First-principles data

| Formula | Space group | System | experiment | Method | Remark | Result |
|---|---|---|---|---|---|---|
| Y2AuSi2 | - | (100) film, about 10 Å thick (on the ordered crystal's own axes), with La for the outermost Y | - | MS0 | - | vacuum work function 2.40 eV |
| YCuP | P-6m2 | (11-20) surface, 11.7 Å film | - | DFT-r2SCAN | - | nearest-neighbor distance averaged over all atoms 2.476 Å; height difference between the highest and lowest nuclei in the film 9.813 Å; minimum nearest-neighbour distance 2.240 Å |
| rock-salt HfN | - | Li_Hf defect, 12.5% Li | - | DFT-HSE06 | - | near-Fermi-level density of states (DOS, window half-width ≈ 0.4 eV) 0.182 states/eV per atom |
| Mo3VTe8 | No. 44 | Mo_Te[0] defect (site 3 of 4), 24-atom cell, from the pure elements | - | optB88-vdW | doubtful: it includes the strain energy of another functional's geometry | E_form 3.75 eV |
| ZrTiSe2Te2 | - | nanosheet | - | DFT-r2SCAN | - | lattice parameter a 3.777 Å; length of lattice vector b 6.600 Å; thickness between the outermost atoms 3.571 Å |
| CsTiTeSe | Cc | - | - | DFT-HSE06 | - | K0 12 GPa |
| AuAgCuIn3 (110) | No. 12 | 14.1 Å film | - | DFT-PBEsol | - | surface energy γ 0.65 J/m^2 |
| Au8Al | I4/mmm | - | - | DFT-PBEsol | - | ΔEf -0.12 eV/atom |
| TiMnTe8 | No. 89 | - | - | PBEsol+SOC | - | total magnetic moment per atom 0.20 μB/atom |
| CaIrPtSi2 (100) | No. 129 | 8.2 Å film | - | optB86b-vdW | doubtful: it includes the strain energy of another functional's geometry | surface energy γ 1.70 J/m^2 |
| D022 NbAl3 | No. 139 | Sc_Al defect (site 2 of 2), 1 in 27 | - | DFT-PBEsol | - | near-Fermi-level density of states (DOS, window half-width ≈ 0.4 eV) 0.230 states/eV per atom |
| Mn4As6S3 | No. 160 | Si_As defect (site 2 of 4), 1 in 12 | - | rMS-RPBEl | - | near-Fermi-level density of states (DOS, window half-width ≈ 0.4 eV) 0.440 states/eV per atom |
| Hf2ReS3Se2Te | No. 8 | - | - | rev-vdW-DF2 | - | near-Fermi-level density of states (DOS, window half-width ≈ 0.4 eV) 0.251 states/eV per atom |
| SnGe5 | No. 25 | v_Ge[0] defect (site 7 of 7), 24-atom cell, Sn-rich | - | DFT-r2SCAN | - | E_form 2.60 eV |
| Ga2Te5 (101) | No. 87 | 20.6 Å film | - | DFT-HSE06 | - | nearest-neighbor distance averaged over all atoms 2.651 Å; height difference between the highest and lowest nuclei in the film 19.86 Å; minimum nearest-neighbour distance 2.528 Å |
| GdVO4 | No. 141 | Hf_Gd defect, 1 in 6 | - | DFT-r2SCAN | - | total spin moment ms of the cell 36 Bohr magnetons; largest single-site spin moment (m_max) 6.938 Bohr magnetons |
| γ-Mg2GeO4 | - | Au_Ge defect, 1 in 8 | - | DFT-r2SCAN | - | lattice parameter a 8.302 Å; mean dopant-site bond length (CN = 4) 2.030 Å; relative change in mean atomic volume 1.986 % |
| vacancy-ordered double perovskite Cs2ZrCl6 | - | v_Zr[0] defect, 36-atom cell | Cs2ZrCl6 (Fm-3m): optical gap = 4.77 eV (nanostructure, UV-visible absorption onset) | DFT-HSE06 | - | calculated widest gap in the density of states around EF 2.571 eV; calculated ε(lowest unoccupied) − ε(highest occupied) 2.571 eV; total spin moment ms of the cell 2 Bohr magnetons; largest single-site spin moment (m_max) 0.302 Bohr magnetons |
| Na2CdSiSe2S2 | No. 5 | - | - | PET-OMAD-S (machine-learned potential) | - | polycrystalline transverse sound velocity 1.942 km s⁻¹; ΘD (elastic) 230.8 K |
| Sc3AsTe (010) | No. 11 | 3.9 Å film | - | r²SCAN+rVV10 | - | near-Fermi-level density of states (DOS, window half-width ≈ 0.2 eV) 0.975 states/eV per atom |
| MgCdZnSe3 | No. 8 | - | - | DFT-r2SCAN | - | lattice parameter a 13.87 Å; length of lattice vector b 4.169 Å; cell length c 5.930 Å |
| YRhZnCd3 | No. 160 | - | - | DFT-r2SCAN | - | cell volume per atom 19.0 Å3/atom |
| La2ZnIn (110) | No. 123 | 13.3 Å film | - | HSE12 | - | vacuum work function 3.19 eV |
| MgAgZn2 | No. 139 | Ga_Zn defect, 1 in 16 | - | DFT-r2SCAN | - | mean dopant-site bond length (CN = 12) 2.852 Å; relative change in mean atomic volume 0.570 % |